WC gives BaMgAg2Nb2O8 (space group No. 147) (at the lattice parameters of BaMgAg2As2O8) a calculated smallest direct gap of 2.973 eV.
HSE12s predicts that B6As5Sb (space group No. 8) (ε_biax = -1% in the (001) plane) has a calculated smallest direct gap of 1.753 eV.
HSE06 gives tetragonal perovskite strontium hafnate (under uniaxial strain of +1.5% in the [110] direction) a calculated smallest direct gap of 5.625 eV, an energy relative to the unstrained cell of 2.457 meV/atom and a uniaxial stress, positive in tension of 4.062 GPa. Experimentally, SrHfO3 (Pnma) has a band gap of 6.1 eV (film, spectroscopic ellipsometry).
optB88-vdW gives Bi2CN2O2 (space group No. 164) a calculated smallest direct gap of 2.369 eV.
r2SCAN gives Ruddlesden-Popper strontium orthostannate (space group No. 139) a calculated smallest direct gap of 3.910 eV. Experimentally, Sr2SnO4 (Cmce) has an optical gap of 4.6 eV (roughly, at an unstated temperature, by optical absorption).
HSE06 gives Cd5S4Se (space group No. 87) (under uniaxial strain of +1% in the [001] direction) a calculated smallest direct gap of 1.292 eV and a median energy of the optical transitions of 5.345 eV.
MN12-SX gives C2H2Cl4 (space group No. 14) (at a pressure of 1.5 GPa) a calculated smallest direct gap of 6.667 eV.
HSE06 predicts that AgAlO2 (space group P63/mmc) has a calculated smallest direct gap of 4.205 eV and a median energy of the optical transitions of 6.880 eV.